DFT results

YFeC2 [Amm2] by r²SCAN -> volume 12 Å³ per atom
Cr2FeP3 [Pnma] by r²SCAN -> volume 13 Å³ per atom
LaAlSiS5 [Pbca] by r²SCAN+rVV10 -> volume 22 Å³ per atom
Zr3Si [P4_2/n], non-spin-polarized by r²SCAN -> volume 21 Å³ per atom
ZrOsB4 [Pbam] by r²SCAN -> volume 10 Å³ per atom
In2VAsSe6 [P-1] by r²SCAN+rVV10 -> volume 24 Å³ per atom
B2O3 [Cc] by r²SCAN -> volume 7 Å³ per atom [experiment: B2O3 (P3121): volume = 9.05 Å³/atom (diffraction)]
CuZnMnGaO4 [I-4] by r²SCAN+U -> volume 12 Å³ per atom
Sc4Si3 [P1] by r²SCAN -> volume 19 Å³ per atom
AgCd2InS4 [Pmn2_1] by r²SCAN+rVV10 -> volume 25 Å³ per atom
SrYMnFeO6 [R3] by r²SCAN+U -> volume 11 Å³ per atom
Cu2SnTaTe5 [P2/c] by r²SCAN+rVV10 -> volume 29 Å³ per atom
AcSbS3 [P2_12_12_1] by r²SCAN+rVV10 -> volume 25 Å³ per atom
ZrTiVMn2Ni [Cm] by r²SCAN -> volume 15 Å³ per atom
ZnAuF3 [Pbca] by r²SCAN -> volume 13 Å³ per atom
(H3O)Fe2O(AsF6)4F [Pmn2_1] by r²SCAN+U+rVV10 -> volume 12 Å³ per atom
GaSe [P21/c] by vdW-DF-cx -> volume 22 Å³ per atom [experiment: GaSe (P63/mmc): volume = 24.24 Å³/atom (diffraction)]
InTaF8 [P-3c1] by r²SCAN+rVV10 -> volume 13 Å³ per atom
AuIr4Te10 [C2/m], no spin by r²SCAN+rVV10 -> volume 25 Å³ per atom
TiCrMnC [P4/mmm] by GGA-PBEsol -> volume 11 Å³ per atom
FeMo2O4 [Ima2] by r²SCAN -> volume 11 Å³ per atom
LiMnTaS3 [P3m1] by r²SCAN -> volume 17 Å³ per atom
Ga2NbO5 [Cc] by HSE06 -> volume 12 Å³ per atom
Pt2TiGe [Fm-3m] by r²SCAN -> volume 16 Å³ per atom
Be2B2O5 [P2_1] by r²SCAN -> volume 7 Å³ per atom
SnNbSe4 [P-1] by r²SCAN+rVV10 -> volume 25 Å³ per atom
Pb2BiO6 [P-3] by r²SCAN -> volume 15 Å³ per atom
Sc2Ir5Si2B [P4/mbm] by r²SCAN -> volume 14 Å³ per atom
Ni2Au2Se5 [Pca2_1] by r²SCAN+rVV10 -> volume 19 Å³ per atom
NiGe6 [P-3m1], non-spin-polarized by r²SCAN -> volume 20 Å³ per atom
GaAl3O6 [R3], non-spin-polarized by r²SCAN -> volume 9 Å³ per atom
GeSiSe4 [I222] by r²SCAN+rVV10 -> volume 29 Å³ per atom